Calculated properties

[PBEsol] monoclinic ZrHfMg2N4 (P2/m) (remark: doubtful): average ε_∞ = 8.411, mean long-wavelength refractive index = 2.900
[PET-OMAD-S (machine-learned potential)] orthorhombic hafnium monoboride (Cmcm): formation energy = -0.80 eV/atom; vs measured: HfB (phase not stated): formation enthalpy = -47 kcal/mol (298 K)
[SG4] trigonal Ga4P2AsSb (P3m1), uniaxial strain ∥ [1-100]: -2%: min. optical phonon freq. at Γ (imag. as negative) = 38.34 1/cm
[PET-MAD-S 1.6+D3(BJ) (machine-learned potential)] rhombohedral NaRb4H5 (R-3m): Voigt–Reuss–Hill shear modulus = 8.51 GPa, E_Hill = 21.25 GPa, elastic tensor component C11 = 20.89 GPa, elastic tensor component C12 = 9.95 GPa, elastic tensor component C13 = 9.80 GPa, elastic tensor component C33 = 26.57 GPa
[PBEsol] Ba3Se2Te (P-3m1): formation energy = -1.97 eV/atom
[r2SCAN] Y10CuAu (I4/mmm): near-Fermi-level density of states (DOS, window half-width ≈ 0.4 eV) = 1.400 states/eV per atom
[rVV10] monoclinic vanadium(II) chloride (C2/m), [010], [001] shear strain component = +4.5%: highest Γ-point phonon frequency of the simulation cell = 303.4 1/cm, maximum atom-resolved spin moment = 2.464 Bohr magnetons, total energy per atom referenced to zero strain = 1.197 meV per atom, shearing stress (τ) = 0.403 GPa
[r2SCAN] W2MoSiC4 (P3m1): formation energy = 0.33 eV/atom
[PBEsol] hexagonal iron monoboride (P-6m2), (11-20)-plane biaxial strain: +1.5%: volume per atom = 8.1 Å³ per atom; vs measured: unstrained FeB (Pnma): volume = 8.23 Å³/atom (300 K, diffraction)
[LDA] monoclinic HgCu2GeS2Te2 (C2), (010)-plane biaxial strain: +1% (remark: doubtful: the gap is so narrow that the bands may be crossed or inverted): calculated VBM–CBM gap = 0.02 eV
[PET-MAD-S 1.6 (machine-learned potential)] tetragonal silicon carbide (P42/mnm), uniaxial strain ∥ [100]: -1%: volume per atom = 10.7 Å³ per atom; vs measured: unstrained SiC (R3m): volume = 10.36 Å³/atom (diffraction)
[PET-MAD-S 1.6 (machine-learned potential)] rhombohedral TlCsI2 (R3m): Voigt–Reuss–Hill shear modulus = 4.54 GPa, E_Hill = 12.08 GPa, elastic tensor component C11 = 15.25 GPa, elastic tensor component C12 = 9.40 GPa, elastic tensor component C13 = 10.17 GPa, elastic tensor component C33 = 18.17 GPa
[PBEsol] ZnPb3S3Se (R3m) (remark: without LO-TO splitting): highest phonon wavenumber at q = 0 (without LO–TO splitting) = 243 1/cm
[PET-OMat-S (machine-learned potential)] trigonal Zn4STe3 (P3m1): Voigt–Reuss–Hill shear modulus = 21.76 GPa, E_Hill = 56.32 GPa, elastic tensor component C11 = 75.27 GPa, elastic tensor component C12 = 35.39 GPa, elastic tensor component C13 = 23.10 GPa, elastic tensor component C33 = 97.10 GPa
[TASK] hexagonal magnesium germanide (P-62m): near-Fermi-level density of states (DOS, window half-width ≈ 0.2 eV) = 0.086 states/eV per atom
[PET-OMAD-S (machine-learned potential)] trigonal Ba3SSe2 (P-3m1) (remark: without LO-TO splitting): highest phonon wavenumber at q = 0 (without LO–TO splitting) = 201 1/cm
[PET-OMat-S (machine-learned potential)] Ruddlesden-Popper Sr2TiO4 (I4/mmm), +2.4% shear strain between [110] and [001]: total energy per atom referenced to zero strain = 1.821 meV per atom, shearing stress (τ) = 1.725 GPa
[vdW-DF-C09] orthorhombic PdCs2Te2 (Immm): volume per atom = 36.7 Å³ per atom
[MACE-MPA-0 (machine-learned potential)] tetragonal Cu4Au2Pt (I4/mmm): min. optical phonon freq. at Γ (imag. as negative) = 45.97 1/cm
[HSE06] tetragonal Al6Rh4ReMn (I4/mmm): formation energy = -0.97 eV/atom
[LDA+SOC] trigonal TaSi2C3 (P3m1), uniaxial strain ∥ [0001]: +1%: near-Fermi-level density of states (DOS, window half-width ≈ 0.2 eV) = 0.427 states/eV per atom
[PET-OMat-S (machine-learned potential)] Rb2Na2STe (P4mm) (remark: without LO-TO splitting): highest phonon wavenumber at q = 0 (without LO–TO splitting) = 194 1/cm
[HISS] L12 lanthanum tristannide: average Fermi velocity = 7.109 10⁵ m/s
[DD-r2SCANH] tetragonal Na2ClBr (P-4m2): calculated VBM–CBM gap = 7.90 eV